tetragonal Sr$_{4}$Sn$_{3}$O$_{10}$ (space group I4/mmm, No. 139), (100) in-plane biaxial strain of +1.6% by MACE-MPA-0 (machine-learned potential) → cell volume per atom 14.8 Å³/atom
monoclinic Ga$_{2}$In$_{2}$P$_{3}$As (space group Cc, No. 9) by PET-OMAD-S (machine-learned potential) → cell volume per atom 23.4 Å³/atom
trigonal YSc$_{2}$S$_{3}$ (space group P-3m1, No. 164), -1% strain applied along the [11-20] axis by MACE-MPA-0 (machine-learned potential) → cell volume per atom 18.8 Å³/atom
CZGeS (Cu2ZnGeS4) (space group #42) by HSE06 → cell volume per atom 18.8 Å³/atom
triclinic C$_{12}$H$_{4}$I$_{4}$O$_{2}$S$_{4}$ (space group P-1, No. 2), (100) in-plane biaxial strain of +0.5% by optPBE-vdW → cell volume per atom 17.9 Å³/atom [experimental value: unstrained C12H4I4O2S4 (P-1): volume = 17.76 Å³/atom (300 K, diffraction)]
trigonal RbLiGeF$_{6}$ (space group P312, No. 149) by HSE06 → cell volume per atom 15.8 Å³/atom
rhombohedral Ga$_{3}$AlBSb$_{5}$ (space group R3m, No. 160) by r2SCAN+SOC → cell volume per atom 26.8 Å³/atom
orthorhombic HgPb$_{3}$Se$_{2}$Te$_{2}$ (space group Cmmm, No. 65) by r2SCAN → cell volume per atom 30.9 Å³/atom
monoclinic VSn$_{2}$PtS$_{8}$ (space group P2/m, No. 10), -2.4% strain applied along the [100] axis by r2SCAN+rVV10 → cell volume per atom 20.6 Å³/atom
monoclinic ZrSeTe (space group P2$_{1}$/m, No. 11), pressure: 4 GPa by rev-vdW-DF2 → cell volume per atom 25.2 Å³/atom
tetragonal Ba$_{2}$ZrGeO$_{6}$ (space group P4/mmm, No. 123) by vdW-DF-C09 → cell volume per atom 13.4 Å³/atom
tetragonal Sr$_{4}$Li$_{3}$AgTe$_{4}$F$_{4}$ (space group I-42m, No. 121), -1% strain applied along the [110] axis by MACE-MPA-0 (machine-learned potential) → cell volume per atom 22.6 Å³/atom
NaNbO3 (space group P4mm) by PET-OMAD-S (machine-learned potential) → cell volume per atom 12.4 Å³/atom [experimental value: NaNbO3 (Pbcm): volume = 11.88 Å³/atom (diffraction)]
cubic InFeIr$_{2}$ (space group Fm-3m, No. 225) by PET-OMat-S (machine-learned potential) → cell volume per atom 15.5 Å³/atom
cubic LiZrCu$_{4}$ (space group F-43m, No. 216) by BLYP → cell volume per atom 14.6 Å³/atom
Ta6AlGa (space group P-4m2) by r2SCAN → cell volume per atom 17.3 Å³/atom